Al7Te10 (R32), biaxially strained by +1% in the (10-10) plane, cell otherwise fixed | HSE06@PBE | computed electronic band gap: 2.2 eV
PbFCl (F-43m) | HSE | computed electronic band gap: 5.0 eV [experiment: PbFCl (P4/nmm): band gap = 5.2 eV (single crystal, reflection spectroscopy)]
Ca4P2O (I4/mmm) | rev-vdW-DF2 | computed electronic band gap: 1.2 eV
NiIrW2 (Pmm2), fixed W2IrPt cell | GGA-PBEsol | computed electronic band gap: 0.0 eV
Si5Ge3 (P-43m), -2% biaxial strain in the (110) plane | GLLB-SC | computed electronic band gap: 0.4 eV
BST 50/50 (P4/mmm), 67% unlike-species pairs, P4/mmm ordering | HSEsol | computed electronic band gap: 3.1 eV [experiment: Ba0.5Sr0.5TiO3 (alloy, Pm-3m): optical gap = 3.05 eV (film, spin-coated at 5500 rpm on Si(100), annealed 850 C, reflectance Tauc plot)]
TiWVC2 (R3m), +3.6% biaxial strain in the (0001) plane, other dimensions held | LAK | computed electronic band gap: 0.0 eV
ZrHfSi2O8 (Cmm2) | r²SCAN | computed electronic band gap: 3.3 eV
t-hafnium(IV) oxide | GW (G0W0@PBE) | computed electronic band gap: 6.4 eV [experiment: HfO2 (phase not stated): band gap = 5.78 eV]
Pb2F2ClBr (P4mm), -3% strain applied along the [100] axis | r²SCAN | computed electronic band gap: 3.5 eV
Nb2Hf5N7 (C2/m) | r²SCAN | computed electronic band gap: 0.0 eV
HgCdS2 (P3m1), -2.4% biaxial strain parallel to (10-10) | GGA-PBEsol (remark: doubtful: the gap is so narrow that the bands may be crossed or inverted) | computed electronic band gap: 0.1 eV